## BeZn2Se2Te (P3m1, #156)
LC-ωPBE results
calculated smallest direct gap: 7.007 eV

## Ba4O3 (P-43m), +1.2% biaxial strain in the (111) plane
MACE-MPA-0 (machine-learned potential) results
energy relative to the unstrained cell: 1.223 meV/atom
mean in-plane stress, positive in tension: 0.481 GPa

## AlZn2SbSO5 (P1, #1)
PBE0 results
calculated smallest direct gap: 3.111 eV

## AlB2-type ScB2
r²SCAN+D3(BJ)-ATM results
energy of formation: -0.94 eV per atom
observed: formation enthalpy = -307 kJ/mol (298 K, solute-solvent drop calorimetry)

## CsKBe2Br6 (Cm), +0.75% biaxial strain in the (100) plane
MN12-SX results
calculated smallest direct gap: 4.857 eV

## Ba2Mn4Pb3Ge (Amm2, #38)
HSE results
remark: not the ground state
density of states within about 0.4 eV of the Fermi level: 0.279 states/eV per atom
spin polarisation near the Fermi level: -0.98 %
largest spin moment on one atom: 4.473 μB

## LaAlSeS (Pm), -1.6% biaxial strain in the (001) plane
HSE results
calculated band gap: 0.61 eV

## Ir2PdGa3 (P4/mmm, #123), +1.5% shear deformation between [100] and [001]
HSE results
density of states within about 0.2 eV of the Fermi level: 0.199 states/eV per atom
energy relative to the unstrained cell: 0.709 meV/atom
shear stress: 0.981 GPa

## In2SSe2 (Cc, #9)
r²SCAN results
mean distance from In to its 4 nearest neighbours: 2.581 Å

## Sc2SiSe (R-3m, #166)
HSE results
lowest optical phonon at the zone centre (negative if imaginary): 160.8 cm⁻¹

## In3GaP3Sb (R3m, #160), -1.5% uniaxial strain parallel to [1-100]
r²SCAN results
energy relative to the unstrained cell: 1.737 meV/atom
uniaxial stress, positive in tension: -1.393 GPa

## VWSi2C4 (P3m1)
r²SCAN results
density: 6.316 g/cm³
mean distance to the nearest neighbour: 1.905 Å
lattice constant a: 3.100 Å
lattice constant c: 10.71 Å
mean distance from the V site to its 4 nearest neighbours: 1.931 Å

## GaAl2N2P (P3m1), -0.75% uniaxial strain along [11-20]
GGA-PBEsol results
density of states within about 0.2 eV of the Fermi level: 0.107 states/eV per atom
resistivity times mean free path, ρλ (mean over directions): 45.08 10⁻¹⁶ Ω m²
energy relative to the unstrained cell: 0.396 meV/atom
uniaxial stress, positive in tension: -1.300 GPa

## Li2Ga2SeSTe2 (P1, #1)
PET-OMAD-S+D3(BJ) (machine-learned potential) results
bulk modulus: 38 GPa

## PtRhCu2 (Cmmm, #65), fixed PtAgCu2 cell
HISS results
density of states within about 0.2 eV of the Fermi level: 0.380 states/eV per atom
spin polarisation near the Fermi level: -50.79 %
largest spin moment on one atom: 1.386 μB

## Rb2NaLuF6 (I4/m)
GGA-PBEsol results
static permittivity: 9.7

## Ca3Zn (P-6m2, #187)
BEEF-vdW results
elastic constant C33: 40.00 GPa
elastic constant C44: 8.24 GPa
Poisson's ratio (Hill average): 0.346
longitudinal speed of sound in a polycrystal: 3.610 km/s
transverse speed of sound in a polycrystal: 1.753 km/s
elastic Debye temperature: 176.6 K

## BeHg4Se5 (I-4), -1% biaxial strain in the (001) plane
vdW-DF2 results
energy relative to the unstrained cell: 0.726 meV/atom
mean in-plane stress, positive in tension: -0.383 GPa

## Au4In7Sn (P-43m, #215)
PET-OMAD-S (machine-learned potential) results
remark: without LO-TO splitting
top optical phonon: 148 cm⁻¹

## MgScCu2 (P63/mmc)
r²SCAN results
remark: without LO-TO splitting
top optical phonon: 299 cm⁻¹

## Mg5ZnO6 (P4/mmm, #123), pressure: 6 GPa
r²SCAN results
change in volume: -3.169 %

## Ca2La4CoNi3 (Cm, #8), +1% equibiaxial strain in (001)
GGA-PBEsol results
calculated band gap: 0.00 eV

## NaLiSrSiO4 (I-4), -3% biaxial strain in the (001) plane, other dimensions held
GGA-PBEsol results
energy relative to the unstrained cell: 16.47 meV/atom
mean in-plane stress, positive in tension: -8.066 GPa

## RbFeO6Cl (P312)
TM results
energy of formation: -0.53 eV per atom